Computed values

Crystal & Symmetry & Theory & Remark & E$_{form}$ [eV/atom] & expt. \\
\hline
Pd-Au-Ag-Sn compound Pd$_{2}$AuAgSn & P3m1 & r2SCAN+SOC & doubtful: it includes the strain energy of another functional's geometry & -0.19 & - \\
Rh-Cu-Ag compound RhCuAg$_{2}$ & P4/mmm & PBEsol & - & 0.22 & - \\
Ru-Rh compound RuRh & P-3m1 & PBEsol & - & -0.01 & - \\
Sr-Zn compound SrZn$_{5}$ & P6/mmm & LDA & - & -0.22 & - \\
BeZrSi & P63/mmc & PBEsol & - & -0.80 & - \\
tungsten molybdenum carbide WMoC & R3m & r²SCAN & doubtful: it includes the strain energy of another functional's geometry & -0.06 & - \\
Hf-Ag-In compound HfAg$_{2}$In & Fm-3m & MS2 & doubtful: it includes the strain energy of another functional's geometry & -0.12 & - \\
cubic barium chloride & - & PBEsol & - & -2.65 & BaCl2 (α, Pnma): formation enthalpy = -858.6 kJ/mol (298.15 K, solution calorimetry) \\
Ti-Cu-Co-Al compound TiCuCoAl & P4mm & PET-OMat-S (machine-learned potential) & - & -0.37 & - \\
ordered YSb$_{0.75}$P$_{0.25}$ & Pm-3m & PET-OMAD-S (machine-learned potential) & - & -1.26 & - \\
Ni-Ag-In compound Ni$_{3}$AgIn$_{2}$ & P-6m2 & r²SCAN & - & -0.04 & - \\
ordered Hf$_{0.5}$Ti$_{0.5}$C & I4$_{1}$/amd & r²SCAN & - & -1.04 & - \\
CsZnCl3 & Pm-3m & PBEsol & - & -1.50 & - \\
D022-TiGa3 & I4/mmm & r²SCAN & - & -0.40 & - \\
InGaNAs & R3m & LDA & doubtful: it includes the strain energy of another functional's geometry & 0.11 & - \\
ordered Zn$_{0.75}$Cd$_{0.25}$Se & Cm & PBEsol & - & -0.62 & - \\
CP$_{2}$Sr & R-3m & PET-OMat-S (machine-learned potential) & - & -0.12 & - \\
Li-Mg compound LiMg$_{7}$ & P-6m2 & PET-OMAD-S (machine-learned potential) & - & -0.02 & - \\
beta-LiAl & Fd-3m & r²SCAN & - & -0.20 & formation enthalpy = -48.6 kJ/mol (experimental value quoted from Barin's thermochemical tables) \\
TaMoCAs & P3m1 & SevenNet-l3i5 (machine-learned potential) & - & -0.18 & - \\
InGaN2 & R3m & PBE & doubtful: it includes the strain energy of another functional's geometry & -0.06 & - \\
zirconium tantalum niobium nitride ZrTaNb$_{2}$N$_{4}$ & P4mm & PET-OMat-S (machine-learned potential) & - & -1.17 & - \\
ordered Cd$_{0.5}$Zn$_{0.5}$Se & P-4m2 & PBEsol & - & -0.60 & - \\
tetragonal PbTiO3 & P4mm & PBEsol & - & -2.36 & formation enthalpy = -1145.2 kJ/mol (tetragonal, 298 K) \\
calcium cadmium antimonide CaCd$_{2}$Sb$_{2}$ & P-3m1 & AM05 & - & -0.43 & - \\
Ru-Ir compound RuIr & P4/mmm & r²SCAN & - & -0.03 & - \\
SnSiO4 & I41md & r²SCAN & doubtful: it includes the strain energy of another functional's geometry & -2.30 & - \\
titanium tantalum nitride TiTa$_{2}$N$_{3}$ & P-6m2 & PBE & - & -1.48 & - \\
yttrium scandium aluminum nitride YSc$_{2}$AlN$_{4}$ & Cmmm & LDA & doubtful: it includes the strain energy of another functional's geometry & -2.01 & - \\
Hf-Au-Al compound HfAu$_{2}$Al & Fm-3m & LDA & - & -0.59 & - \\
ordered Sc$_{0.5}$In$_{0.25}$Al$_{0.25}$N & R-3m & PBE & - & -1.29 & - \\
vanadium tungsten silicide VWSi$_{4}$ & P4/mmm & PBE & - & -0.38 & - \\